Calculated properties

## CoNi3Cu3 (space group R3m), Ag-for-Cu substitution (next to 9 Cu and 3 Ni), 16.7% Ag substitution
r²SCAN results
unit-cell parameter a: 2.526 Å
lattice parameter c: 43.47 Å
average distance from the dopant site to its 12 nearest neighbors: 2.647 Å
ΔV/V (per-atom volumes): 4.564 %

## K2Ca2SbBi (space group P4mm), As-for-Bi substitution, substituted fraction x = 1/4
r²SCAN results
unit-cell parameter a: 5.335 Å
lattice parameter c: 8.246 Å
average distance from the dopant site to its 9 nearest neighbors: 3.566 Å
ΔV/V (per-atom volumes): -2.080 %

## G-phase MnAl12, Ru-for-Mn substitution, substituted fraction x = 1/4
r²SCAN results
unit-cell parameter a: 7.426 Å
average distance from the dopant site to its 12 nearest neighbors: 2.689 Å
ΔV/V (per-atom volumes): 0.452 %

## RbSO4F (space group P-1), N-for-O substitution (site 4 of 4), substituted fraction x = 1/16
r²SCAN results
unit-cell parameter a: 5.507 Å
b: 5.599 Å
lattice parameter c: 7.544 Å
average distance from the impurity site to its closest neighbour: 1.381 Å
ΔV/V (per-atom volumes): 0.855 %

## rock-salt hafnium mononitride (space group Fm-3m)
r²SCAN results
unit-cell parameter a: 4.511 Å
measured: a = 4.52 Å (experimental value quoted from Structure Reports)

## Ca3Co2O6 (space group R-3c)
HSE06 results
unit-cell parameter a: 9.055 Å
lattice parameter c: 10.34 Å
measured: a = 9.079, c = 10.381 Å (K4CdCl6 type)

## SbN2F5 (space group Immm), As-for-N substitution, substituted fraction x = 1/8
HSE06+D3 results
unit-cell parameter a: 4.048 Å
b: 8.094 Å
lattice parameter c: 8.968 Å
average distance from the impurity site to its closest neighbour: 1.598 Å
ΔV/V (per-atom volumes): 4.999 %

## Hf4SnC2Bi (space group P-6m2)
r²SCAN results
unit-cell parameter a: 3.388 Å
lattice parameter c: 14.28 Å

## 2H-molybdenum disulphide, Si-for-S substitution, substituted fraction x = 1/16
r2SCAN+D3(BJ) results
unit-cell parameter a: 3.192 Å
lattice parameter c: 12.11 Å
average distance from the dopant site to its 3 nearest neighbors: 2.400 Å
ΔV/V (per-atom volumes): -0.446 %

## GeSb4Se4 (space group P-3m1)
r2SCAN+rVV10 results
unit-cell parameter a: 4.075 Å
lattice parameter c: 16.97 Å

## BaSc2ZrO6 (space group Pmn21), Pb substituting for Ba, 1 in 4
r²SCAN results
unit-cell parameter a: 7.950 Å
b: 5.807 Å
lattice parameter c: 5.562 Å
average distance from the dopant site to its 8 nearest neighbors: 2.732 Å
ΔV/V (per-atom volumes): -0.737 %

## CuBC4N4 (copper(I) tetracyanoborate) (space group P-43m), P-for-N substitution, substituted fraction x = 1/16
r²SCAN results
unit-cell parameter a: 5.434 Å
average distance from the impurity site to its closest neighbour: 1.536 Å
ΔV/V (per-atom volumes): 2.691 %

## inverse spinel CuGa2O4 (space group Imma), Si substituting for Ga (4-fold site), 1 in 8
r²SCAN results
unit-cell parameter a: 5.640 Å
b: 5.813 Å
lattice parameter c: 8.603 Å
average distance from the dopant site to its 4 nearest neighbors: 1.667 Å
ΔV/V (per-atom volumes): -1.346 %

## Ba2AuIn3Al4 (space group P-4m2)
r²SCAN results
unit-cell parameter a: 4.721 Å
lattice parameter c: 11.48 Å

## MnSe (manganese(II) selenide) (space group P63/mmc)
GGA-PBEsol results
remark: not the ground state
unit-cell parameter a: 3.759 Å
lattice parameter c: 5.656 Å
mass density: 6.427 g/cm³
mean nearest-neighbour distance: 2.590 Å
minimum atomic pair distance r_min: 2.590 Å
measured: MnSe (cubic, Fm-3m): density = 5.45 g/cm³ (298 K)

## TaRuNiSi3 (space group Cm)
r²SCAN results
unit-cell parameter a: 6.817 Å
b: 3.933 Å
lattice parameter c: 7.116 Å
mass density: 7.807 g/cm³
mean nearest-neighbour distance: 2.418 Å
avg. distance from Ta to its 10 NNs: 2.678 Å

## orthorhombic BeSiN2 (space group Pna21), Ni substituting for Si, 1 in 8
HSE06 results
unit-cell parameter a: 4.995 Å
b: 5.707 Å
lattice parameter c: 4.690 Å
average distance from the dopant site to its 4 nearest neighbors: 1.846 Å
ΔV/V (per-atom volumes): 0.925 %

## BaSI (space group C2/m)
HSE06 results
unit-cell parameter a: 8.083 Å
b: 6.271 Å
lattice parameter c: 8.891 Å
mass density: 4.378 g/cm³
mean nearest-neighbour distance: 2.906 Å
conventional unit cell angle β: 94.07 deg

## Cu2CdGeTe4 (space group I-42m)
r²SCAN results
unit-cell parameter a: 6.183 Å
lattice parameter c: 11.99 Å
measured: a = 6.114 Å (tetragonal, XRD)

## SnS2 (tin(IV) sulfide) (space group C2/m), P-for-S substitution, substituted fraction x = 1/24
r2SCAN+D3(BJ) results
unit-cell parameter a: 10.62 Å
b: 6.454 Å
lattice parameter c: 6.250 Å
average distance from the dopant site to its 2 nearest neighbors: 2.518 Å
ΔV/V (per-atom volumes): -0.313 %

## ordered Ge0.125Si0.875 (space group Pmma)
r²SCAN results
unit-cell parameter a: 3.865 Å
b: 7.738 Å
lattice parameter c: 10.92 Å

## Nb2RhAl3 (space group P63/mmc)
r²SCAN results
unit-cell parameter a: 5.203 Å
lattice parameter c: 7.888 Å
mass density: 6.639 g/cm³
mean nearest-neighbour distance: 2.597 Å
avg. distance from Rh to its 6 NNs: 2.494 Å

## SrZnSn2 (space group P21/m)
r²SCAN results
unit-cell parameter a: 4.993 Å
b: 4.511 Å
lattice parameter c: 10.01 Å
mass density: 5.930 g/cm³
mean nearest-neighbour distance: 2.847 Å
conventional unit cell angle β: 104.1 deg

## L12 Pt3Al, Au-for-Pt substitution, substituted fraction x = 1/24
r²SCAN results
unit-cell parameter a: 3.896 Å
average distance from the dopant site to its 12 nearest neighbors: 2.782 Å
ΔV/V (per-atom volumes): 0.502 %

## Ga4GeSb2Te (space group I-42m), Al substituting for Ga, 1 in 16
r²SCAN results
unit-cell parameter a: 6.061 Å
lattice parameter c: 12.08 Å
average distance from the dopant site to its 4 nearest neighbors: 2.627 Å
ΔV/V (per-atom volumes): 0.127 %

## Pd2Cu7 (space group P-31m)
r²SCAN results
unit-cell parameter a: 4.527 Å
lattice parameter c: 6.265 Å
mass density: 9.823 g/cm³
mean nearest-neighbour distance: 2.532 Å
minimum atomic pair distance r_min: 2.494 Å

## Co2Si-type Pd2Sn, Ti-for-Sn substitution, substituted fraction x = 1/8
r²SCAN results
unit-cell parameter a: 5.645 Å
b: 4.318 Å
lattice parameter c: 8.157 Å
average distance from the dopant site to its 10 nearest neighbors: 2.725 Å
ΔV/V (per-atom volumes): -1.400 %

## L12 Ni3Ge, As-for-Ge substitution, 25% As substitution
r²SCAN results
unit-cell parameter a: 3.536 Å
average distance from the dopant site to its 12 nearest neighbors: 2.504 Å
ΔV/V (per-atom volumes): 0.269 %

## Ta4V2C3 (space group P3m1)
r²SCAN results
unit-cell parameter a: 3.050 Å
lattice parameter c: 14.37 Å

## Ag2CoSn3Se8 (space group R-3m)
GGA-PBEsol results
unit-cell parameter a: 7.814 Å
lattice parameter c: 18.81 Å

## Pb2Bi2S3Po2 (space group P-3m1), P-for-Po substitution, substituted fraction x = 1/8
r2SCAN+rVV10 results
unit-cell parameter a: 4.238 Å
lattice parameter c: 16.95 Å
average distance from the dopant site to its 3 nearest neighbors: 2.703 Å
ΔV/V (per-atom volumes): -2.015 %

## In5Al (space group Fmmm), Ga-for-Al substitution, substituted fraction x = 1/4
r²SCAN results
remark: doubtful: the k-mesh, or the interpolation on it, may be too coarse
unit-cell parameter a: 9.566 Å
b: 10.20 Å
lattice parameter c: 12.59 Å